First-principles data

| compound | space group | theory | remark | formation energy per atom [eV/atom] | observed |
|---|---|---|---|---|---|
| CsPbI3 | Cmcm | LDA | doubtful: it includes the strain energy of another functional's geometry | -1.30 | CsPbI3 (Pnma): formation enthalpy -538.9 kJ/mol, or -1.117 eV/atom (solution calorimetry in DMSO) |
| Rb3PSe4 | I-43m, no. 217 | GGA-PBEsol | - | -0.82 | - |